Crystal  Space group  Case  Functional  Remark  Result  measured
RuCuNb₂  P4/mmm  -  PET-OMat-S (machine-learned potential)  -  volume 15.7 Å3/atom  -
ordered Mg₀.₅Zn₀.₅O  R3m  +1.6% biaxial strain in the (0001) plane, other dimensions held  LDA  -  theoretical min. direct gap 1.575 eV  Mg0.5Zn0.5O (alloy, P63mc): band gap 4.5 eV (film)
SnMoTe4  P-6m2  -  LDA  without LO-TO splitting  highest Γ-point phonon frequency 280 cm⁻¹  -
HfZrMo₄N₆  P312  -0.5% biaxial strain in the (0001) plane  r²SCAN+SOC  -  electronic DOS in a window of about ±0.4 eV centered on the Fermi energy 0.297 states/eV per atom  -